Calculated properties

Task: estimate the GFN1-xTB (tight binding) result for Ga3Al3NAs5 (space group Pm) (uniaxial strain ∥ [001]: +2.4%).
Answer: volume 20.8 Å³ per atom

Task: estimate the PET-OMAD-S (machine-learned potential) result for B5N2P3 (space group Imm2).
Answer: bulk modulus 212 GPa

Q: What does PBE give for a two-dimensional (2D) nanosheet of NiNbSe4?
A: The theoretical band gap is 0.00 eV.

Task: estimate the PBEsol result for Ca2FeCoO6 (space group Fm-3m) (keeping the Sr2FeCoO6 lattice).
Answer: net magnetic moment 0.57 μB per atom

In the lab, ZnTe (P63mc) shows a band gap of 2.3 eV (nanostructure, micro-photoluminescence of single nanowires at room temperature).
Q: What does r2SCAN give for wurtzite ZnTe (space group P63mc) (-0.5% biaxial strain in the (0001) plane)?
A: The theoretical band gap is 1.69 eV.

Q: What does SevenNet-0 (machine-learned potential) give for MnP-type nickel monosilicide (space group Pnma) (uniaxial strain ∥ [010]: -0.5%)?
A: The energy relative to the unstrained cell is 0.024 meV/atom and the uniaxial stress, positive in tension is -0.102 GPa.

Q: What does PBE give for NbWV2O8 (space group P2/m)?
A: The density of states within about 0.4 eV of the Fermi level is 0.496 states/eV per atom, the spin polarisation near the Fermi level is 69.23 % and the largest spin moment on one atom is 1.632 μB.

Q: What does LDA give for NbW2ReS8 (space group Pmm2)?
A: The density of states within about 0.4 eV of the Fermi level is 0.355 states/eV per atom.